1. ReSn3S6Se2 (Pm): HSE06 calculated band gap 0.0 eV
2. PbZn₄Te₅ (lead zinc telluride) (#166), at 4 GPa: HSE06 calculated band gap 0.0 eV
3. Hf2OsIn (P4/mmm): PBEsol calculated band gap 0.0 eV
4. PdSiSe3 (C2/m), +2% uniaxial strain along [100]: GW (G0W0 from r²SCAN) calculated band gap 2.1 eV
5. CuMoO4 (Cmcm), +0.8% uniaxial strain along [100]: HSE03 calculated band gap 3.2 eV
6. Pt-Mn-Fe compound Pt₄Mn₃Fe (#139), keeping the Ni₄Mn₃Fe lattice: r²SCAN-L calculated band gap 0.0 eV
7. Zn2Si (Fm-3m): HSEsol calculated band gap 0.0 eV
8. MgZnMo₂O₈ (magnesium zinc molybdenum oxide) (#3), +1.5% shear deformation between [010] and [001]: r2SCAN calculated band gap 2.7 eV
9. C2H8N2 (P21/c), at 4 GPa: DSH calculated band gap 8.2 eV
10. Ta-V-W compound Ta₂V₃W (#166), under biaxial strain of +2% in the (112̄0) plane: HSE06 calculated band gap 0.0 eV
11. AlGaNb₂O₈ (aluminum gallium niobium oxide) (#8), +1% [001] uniaxial strain, lateral dimensions fixed: GW (G0W0 from r²SCAN) calculated band gap 5.5 eV
12. ordered AlAs₀.₅Sb₀.₅ (#160), keeping the Ga₂AsSb lattice: HSE06 calculated band gap 1.4 eV
13. ordered GeSe₀.₅Te₀.₅ (#8): B3LYP calculated band gap 1.3 eV
14. GaB₃N₂As₂ (#25): GW (G0W0 from r²SCAN) calculated band gap 0.4 eV
15. Y-Zn-In compound Y₄Zn₃In (#166), under biaxial strain of +2% in the (112̄0) plane: MGGAC calculated band gap 0.0 eV
16. Ti-Mo-Ru compound Ti₃Mo₂Ru₅ (#123): r2SCAN calculated band gap 0.0 eV
17. Au-Ag compound Au₃Ag₇ (#12): r2SCAN calculated band gap 0.0 eV
18. La₂HfRh₄Ge₃ (lanthanum hafnium rhodium germanide) (#115), +2% equibiaxial strain in (100), other strain components zero: r²SCAN-L calculated band gap 0.0 eV
19. LiH4PCO3 (P21/c): r²SCANh calculated band gap 7.4 eV
20. MgTaCu4 (F-43m), +0.75% biaxial strain in the (001) plane: SCAN+rVV10 calculated band gap 0.0 eV
21. Ag₃TeO₃F₃ (#146): CAM-B3LYP (remark: doubtful: it relaxed to a cell whose proportions differ from the given one's by over 8%) calculated band gap 4.9 eV
22. SrVF₆ (strontium vanadium fluoride) (#166), keeping the BaVF₆ lattice: LDA calculated band gap 0.0 eV
23. skutterudite Os₄LaAs₁₂, at 9 GPa: PBEsol calculated band gap 0.0 eV [experimental value: Os4LaAs12 (Im-3) at ambient pressure: band gap 0 eV (a metal, no gap)]
24. Fe₆AlGe (iron aluminum germanide) (#123): HSE06 calculated band gap 0.0 eV
25. C₂₄H₁₂B₂N₄S₄ (#2), at 1.5 GPa: r²SCAN+D3(BJ) calculated band gap 0.7 eV
26. In3Al2B2N7 (I4mm), at 9 GPa: TPSS calculated band gap 0.0 eV
27. C₅H₃At₂N (#42), keeping the C₅H₃I₂N lattice: optB88-vdW calculated band gap 2.2 eV
28. ordered In₀.₈Ga₀.₂N (#87), -1.6% [100] uniaxial strain: r2SCAN calculated band gap 0.6 eV [experimental value: In0.8Ga0.2N (alloy, P63mc): band gap 0.98 eV (film, 10 K, photoluminescence)]
29. ordered W₀.₅Mo₀.₅S₂ (#38): LDA calculated band gap 1.0 eV [experimental value: W0.5Mo0.5S2 (alloy, P63/mmc): band gap 1.4 eV (photoluminescence at ambient conditions)]
30. YBaLiICl₅ (#1), keeping the LiBaBiICl₅ lattice: DD-r²SCANH calculated band gap 6.7 eV
31. Pb₂Bi₂S₅ (lead bismuth sulfide) (#156), P3m1 chemical order, 21% hetero-pairs: SOGGA calculated band gap 0.0 eV
32. 1T-platinum disulfide, under biaxial strain of +1% in the (101̄0) plane: r²SCAN+D3(BJ) calculated band gap 0.7 eV [experimental value: unstrained PtS2 (P-3m1): band gap 0.7 eV (powder, quoted from Hulliger)]